Simulation summary

- Al₃Cu₃Zr₂Sc (Amm2): GGA-PBEsol volume per atom 16.2 Å³ per atom
- Pd₄NdLa₂Mg₄ (Immm): GGA-PBEsol volume per atom 22.0 Å³ per atom
- YCaB₂S₆ (R3̄): GGA-PBEsol volume per atom 22.2 Å³ per atom
- PtCo3Ni (R3m), +0.75% uniaxial strain along [010]: EAM (force field) volume per atom 11.9 Å³ per atom
- GaNi₂V (P4/mmm): MS2 volume per atom 11.6 Å³ per atom; vs measured: GaNi2V (Fm-3m): volume 12.23 Å³/atom (diffraction)
- AuAgBa₂Te₂F₂ (P4̄m2): GGA-PBEsol volume per atom 23.5 Å³ per atom
- ζ-dimanganese nitride (Pbcn): HSE03 (remark: doubtful: it relaxed to a cell whose proportions differ from the given one's by over 8%) volume per atom 13.5 Å³ per atom
- Hf2ZrN2 (R3m), at 2.5 GPa: r2SCAN-L volume per atom 13.9 Å³ per atom
- C₄H₄N₈O₂ (P2₁/c), -1.2% strain applied along the [001] axis: rVV10 volume per atom 9.9 Å³ per atom; vs measured: unstrained C4H4N8O2 (P21/c): volume 10.03 Å³/atom (153 K, diffraction)
- RbAgC2 (P42/mmc): r²SCAN volume per atom 26.9 Å³ per atom
- C₂₀H₁₆Br₂ (P1̄): HSE06+D3 volume per atom 10.7 Å³ per atom; vs measured: volume 10.60 Å³/atom (133 K, diffraction)
- Cl (Cmce), at 6 GPa: HSE06+D3 volume per atom 21.2 Å³ per atom; vs measured: Cl (Cmce) at ambient pressure: volume 29.12 Å³/atom (160 K, diffraction)
- NiB₂SiO₆ (R3̄): GAM volume per atom 8.4 Å³ per atom
- C4H9NO4Se (Pc), at 3 GPa: PET-MAD-S 1.6+D3(BJ) (machine-learned potential) volume per atom 8.4 Å³ per atom
- Ta3MoN2 (P3m1), +3% biaxial strain in the (0001) plane: HSE volume per atom 13.4 Å³ per atom
- Hf2S2SeTe (Cm), at 1 GPa: r2SCAN+D3(BJ) volume per atom 24.6 Å³ per atom